According to MACE-MPA-0 (machine-learned potential), orthorhombic niobium hafnium oxide (Nb$_{3}$HfO$_{8}$) in Pmmm has a B$_{0}$ of 218 GPa.
At the DFT (r2SCAN) level, tetragonal MnCd$_{2}$ intermetallic in P4/mmm (remark: not the ground state; without LO-TO splitting) shows a highest Γ-point phonon frequency of 220 cm-1.
At the PET-OMat-S (machine-learned potential) level, cubic barium scandium gold sulfide (Ba$_{2}$ScAuS$_{6}$) in Fm$\bar{3}$m shows a cell volume per atom of 24.3 Å³ per atom.
At the DFT-PBEsol level, Nd2BiO2 in I4/mmm shows an enthalpy of formation of -2.63 eV per atom.
At the DFT-PBEsol level, tetragonal chromium vanadium zinc nitride (CrV$_{2}$ZnN) in P4/mmm shows an enthalpy of formation of -0.48 eV per atom.
At the AM05 level, orthorhombic SrZnSn$_{2}$ intermetallic in Cmcm shows a density of states within about 0.2 eV of the Fermi energy of 0.277 states/eV per atom.
At the DFT-PBEsol level, monoclinic Mo$_{5}$Fe intermetallic in C2/m shows a cell volume per atom of 14.7 Å³ per atom.
According to PET-OMat-S (machine-learned potential), tetragonal FeCo$_{9}$Zn$_{2}$ intermetallic in P4/mmm has a Voigt–Reuss–Hill shear modulus of 65.79 GPa, a VRH Young's modulus of 173.6 GPa, a single-crystal elastic constant C11 of 209.2 GPa, a single-crystal elastic constant C12 of 135.3 GPa, a single-crystal elastic constant C13 of 138.0 GPa and a single-crystal elastic constant C33 of 203.5 GPa.
At the DFT (r2SCAN) level, tetragonal cesium copper cobalt sulfide (CsCuCoS$_{2}$) in I$\bar{4}$m2 shows a magnetic moment per atom of 0.60 Bohr magnetons per atom.
At the DFT (r2SCAN) level, monoclinic MnO$_{8}$Rh$_{2}$Se in P2/m shows a cell volume per atom of 10.1 Å³ per atom.
According to hybrid DFT (HSE06), orthorhombic titanium monosilicide (TiSi) in Cmmm (+0.5% axial strain in the [001] direction) has a density of states within about 0.2 eV of the Fermi energy of 0.396 states/eV per atom, an average electron speed at the Fermi level of 5.443 10⁵ m/s, an E(ε) − E(0) of 0.224 meV per atom and a uniaxial normal stress (compression negative) of 0.614 GPa.
According to DFT (r2SCAN), trigonal BaSi2 in P-3m1 has a density of states within about 0.2 eV of the Fermi energy of 0.285 states/eV per atom and an average electron speed at the Fermi level of 5.728 10⁵ m/s.
According to vdW-DF2, monoclinic lithium bismuth sulfide (LiBiS) in P2$_{1}$/m (remark: without LO-TO splitting) has a highest Γ-point phonon frequency of 312 cm-1.
According to DFT-PBEsol, cubic AsF$_{6}$Na$_{2}$Rb in Fm$\bar{3}$m has a cell volume per atom of 19.4 Å³ per atom.
According to r2SCAN+SOC, Au9In4 in P-43m (+3% biaxial strain in the (001) plane) has a density of states within about 0.4 eV of the Fermi energy of 0.258 states/eV per atom.
According to SevenNet-0 (machine-learned potential), trigonal zinc hexafluorogermanate (ZnGeF$_{6}$) in P$\bar{3}$1c has a single-crystal elastic constant C44 of 33.07 GPa, a ν$_{VRH}$ of 0.197, an isotropic aggregate V$_{P}$ of 4.275 km/s, a speed of sound (shear waves, polycrystal) of 2.627 km/s and a θ$_{D}$^el of 372.1 K.
At the DFT (r2SCAN) level, monoclinic TaNb$_{2}$Ni$_{2}$Al$_{7}$ intermetallic in Cm (+1% equibiaxial strain in (100)) shows a cell volume per atom of 15.2 Å³ per atom.
At the GFN1-xTB (tight binding) level, monoclinic niobium tungsten sulfide (NbWS$_{4}$) in P2/m shows a cell volume per atom of 16.3 Å³ per atom.
At the DFT-PBEsol level, TiFe3Tl2 in P4/mmm shows a crystal density of 11.14 g/cc, an avg. NN distance r$_{NN}$ of 2.650 Å, a unit-cell edge length a of 3.172 Å, a c lattice constant of 9.244 Å and a mean bond length between the Tl site and its 8 nearest neighbours of 2.812 Å.
According to DFT (r2SCAN), Ni3AlZn2Ga in C2/m (-0.8% biaxial strain in the (010) plane) has a unit-cell edge length a of 5.605 Å, a unit cell dimension b of 8.039 Å, a c lattice constant of 4.873 Å, a crystal density of 7.439 g/cc, an avg. NN distance r$_{NN}$ of 2.438 Å and a shortest Zn–neighbor distance in the first coordination shell of 2.437 Å.
According to GW (G₀W₀@PBE), rhombohedral barium lanthanum tantalum oxide (Ba$_{2}$LaTaO$_{6}$) in R$\bar{3}$ (+0.75% axial strain in the [1$\bar{1}$00] direction) has a theoretical minimum vertical band gap of 5.091 eV.
At the DSH level, monoclinic C$_{2}$N$_{2}$Te$_{2}$Zn in C2/m (pressure: 0.5 GPa) shows a theoretical minimum vertical band gap of 2.957 eV.
At the PET-OMat-S (machine-learned potential) level, Sr2InBi5 in Cmmm (+2.25% shear strain between [100] and [010]) shows an E(ε) − E(0) of 0.776 meV per atom and a shear stress σ$_{s}$ of 0.345 GPa.
At the hybrid DFT (HSE06) level, IrO₆Sr₂Zr in #12 shows a cell volume per atom of 12.9 Å³ per atom.
At the PET-OMat-S (machine-learned potential) level, Ge3SiC2 in Cm (at 2.5 GPa) shows a cell volume per atom of 14.8 Å³ per atom.
At the vdW-DF3-opt1 level, monoclinic copper silver oxide (Cu$_{3}$AgO$_{4}$) in P2 (remark: doubtful: the average over energy may be far from the value at the Fermi level itself, and can even change the other way) shows a density of states within about 0.4 eV of the Fermi energy of 0.531 states/eV per atom.
When unstrained MoO4Sr2 (I4/mmm) is measured, the band gap is 0 eV (a metal, no gap). At the hybrid DFT (HSE06) level, Ruddlesden-Popper MoO$_{4}$Sr$_{2}$ (+2% axial strain in the [001] direction) shows a theoretical E$_{g}$ of 0.00 eV.
According to DFT (r2SCAN), In3AlSb3P in P3m1 has a density of states within about 0.2 eV of the Fermi energy of 0.033 states/eV per atom.
At the PET-OMAD-S (machine-learned potential) level, monoclinic AuSbTe in C2/m shows a cell volume per atom of 27.6 Å³ per atom.
According to DD-RSH-CAM, orthorhombic LiNOTi in Pmmn has a theoretical E$_{g}$ of 2.58 eV.
According to rMS-RPBEl, tetragonal PtPd$_{2}$Au intermetallic in P4/mmm (+3% equibiaxial strain in (001)) has a density of states within about 0.2 eV of the Fermi energy of 1.361 states/eV per atom, an average electron speed at the Fermi level of 2.869 10⁵ m/s and a mean in-plane stress σ$_{∥}$ (positive = tensile) of 3.373 GPa.
According to r2SCAN+D3(BJ), trigonal Mo$_{3}$S$_{2}$Se$_{4}$ in P3m1 has a cell volume per atom of 20.2 Å³ per atom.